With PBE, we obtain for La₅Fe₂Al₃ (Cmcm, orthorhombic) a volume of 25.8 Å^3/atom.
With PBEsol, we obtain for double perovskite Sr₂CuTeO₆ (biaxially strained by +0.8% in the (001) plane) a volume of 12.6 Å^3/atom. In experiments on unstrained Sr2CuTeO6 (I4/m), the volume is 12.49 Å³/atom (diffraction).
Calculations on CaZrCd4Sb4 (P2/m) (-1.5% biaxial strain in the (001) plane, other dimensions held) with PBE yield a calculated E_gap of 0.00 eV.
Calculations on Cu₃Mg₂CdAs₄ (P4̄2m, tetragonal) with PBEsol yield an electronic DOS in a window of about ±0.2 eV centered on the Fermi energy of 0.452 states/eV per atom.
Calculations on WMnB₈ (P2/m, monoclinic) with LDA yield an electronic DOS in a window of about ±0.2 eV centered on the Fermi energy of 0.185 states/eV per atom, a spin polarization near EF of 23.03 % and a max. atomic spin moment ms of 0.546 μ_B.
With PBEsol, we obtain for a two-dimensional (2D) nanosheet of FeBiSbTe₄ a net spin moment of 0.55 Bohr magnetons per atom.
With PBEsol, we obtain for TiSnSe (P3m1) (on the lattice of TiSnS) an electronic DOS in a window of about ±0.2 eV centered on the Fermi energy of 0.506 states/eV per atom and an average Fermi velocity of 4.442 10⁵ m/s.
Calculations on Hf2WN3 (Immm) (at 12 GPa) with revPBE yield an electronic DOS in a window of about ±0.2 eV centered on the Fermi energy of 0.344 states/eV per atom.
With PBEsol, we obtain for KLiNb₂O₆ (R3, rhombohedral) (remark: doubtful: it includes the strain energy of another functional's geometry) a formation enthalpy of -2.58 eV per atom.
Calculations on CsCdBr3 (P63/mmc) with PBEsol yield a volume of 33.7 Å^3/atom. Experiment gives CsCdBr3 (P63mc) a volume of 34.87 Å³/atom (293 K, diffraction).
Calculations on GeSSe (P3m1, trigonal) with PET-OMat-S+D3(BJ) (machine-learned potential) yield a G_Hill of 16.96 GPa, a polycrystalline Young's modulus (Hill) of 44.08 GPa, an elastic stiffness coefficient c11 of 113.0 GPa, an elastic stiffness coefficient c12 of 44.49 GPa, an elastic stiffness coefficient c13 of 17.60 GPa and an elastic stiffness coefficient c33 of 28.89 GPa.
Calculations on HfSnS₄ (P3m1, trigonal) (biaxially strained by +1% in the (0001) plane) with PBE+D3(BJ) yield a calculated E_gap of 1.03 eV.
With PBE, we obtain for Nb₃Sn (Pm3̄m, cubic) (shear strain of +2.4% between the [001] and [110] directions) a calculated E_gap of 0.00 eV. In experiments on unstrained Nb3Sn (A15, Pm-3n), the band gap is 0 eV (a metal, no gap).
Calculations on K2PbO2 (Immm) with AM05 yield a formation enthalpy of -1.05 eV per atom.
With SevenNet-l3i5 (machine-learned potential), we obtain for Sr2HfNbO6 (P4/mmm) a bulk modulus B0 of 165 GPa.
Calculations on AgCuAs2S2 (Pmn21) (-1.5% uniaxial strain along [100]) with PBEsol yield a longest center-to-vertex distance in the Ag coordination polyhedron of 2.520 angstrom and a mean transverse strain ε_trans of 0.465 %.
With rev-vdW-DF2, we obtain for Cd₂Bi₂Te₅ (P3̄m1, trigonal) (ε_[11̄00] = +0.75%, uniaxial) an a of 4.547 angstrom, a c lattice constant of 17.11 angstrom, a density of 6.984 g/cm^3, a ⟨dNN⟩ of 2.984 angstrom, a distance from cadmium to the closest atom in its first coordination shell of 2.775 angstrom and a longest center-to-vertex distance in the Cd coordination polyhedron of 2.776 angstrom.
Calculations on As (Pm3̄m, cubic) with LDA yield a volume of 19.1 Å^3/atom. Experimentally, As (R-3m) has a volume of 21.53 Å³/atom (diffraction).
With MACE-MPA-0 (machine-learned potential), we obtain for GaB₅P₆ (Cm, monoclinic) a lowest zone-center optical phonon frequency (negative if imaginary) of 88.87 cm^-1.
With PBEsol, we obtain for IrAg (R3̄m, rhombohedral) a volume of 15.1 Å^3/atom.
With GFN1-xTB (tight binding), we obtain for CuPt-ordered In₀.₅Ga₀.₅P (biaxially strained by +2% in the (0001) plane) a lowest zone-center optical phonon frequency (negative if imaginary) of 55.33 cm^-1.
Calculations on MnPS₃ (C2/m, monoclinic) (biaxially strained by +1% in the (001) plane) with TASK yield a net spin moment of 0.00 Bohr magnetons per atom.
Calculations on BaSi₂ (P3̄m1, trigonal) (at the lattice parameters of CaSi₂) with PBE+SOC (remark: doubtful) yield an average Fermi velocity of 5.728 10⁵ m/s.
Calculations on Lu₄PN₃ (Pm3̄m, cubic) with PBEsol yield a density of 10.80 g/cm^3, a ⟨dNN⟩ of 2.458 angstrom, an a of 4.916 angstrom and an average nearest-neighbor distance at the 6-coordinate N site of 2.458 angstrom.
With MEAM (force field), we obtain for AlN (Fm3̄m, cubic) (shear strain of +3.6% between the [001] and [110] directions) an E_strain of 9.419 meV atom⁻¹ and a shear stress of 9.836 GPa.
Calculations on ordered NaBr₀.₇₅Cl₀.₂₅ (Pm3̄m, cubic) (at the lattice parameters of Ag₄Br₃Cl) with r2SCAN yield a directionally averaged hole effective mass (harmonic mean) of 1.016 m_0.
With HSE06, we obtain for a sheet of CuZn2I6 (remark: doubtful: the k-mesh, or the interpolation on it, may be too coarse) a calculated E_gap of 0.00 eV.
Calculations on LaCuTa₂O₇ (I4̄m2, tetragonal) with PBEsol yield a formation enthalpy of -2.71 eV per atom.
With revTPSS, we obtain for MgCd₃Zn₂O₆ (P3m1, trigonal) (remark: doubtful: it includes the strain energy of another functional's geometry) a formation enthalpy of -1.32 eV per atom.
Calculations on GeSe2 (P-3m1) with LDA (remark: doubtful) yield an average Fermi velocity of 3.466 10⁵ m/s.
With PBE+D3(BJ), we obtain for ordered AlAs₀.₅Sb₀.₅ (R3m, rhombohedral) (biaxially strained by -1.5% in the (0001) plane) an E_strain of 5.193 meV atom⁻¹ and a ⟨σ∥⟩ (tension positive) of -2.093 GPa.
With PET-OMat-S (machine-learned potential), we obtain for a two-dimensional (2D) nanosheet of InSe (under an in-plane biaxial strain of +2%) (remark: without LO-TO splitting) a maximum zone-center phonon frequency (no LO-TO splitting) of 207 cm^-1.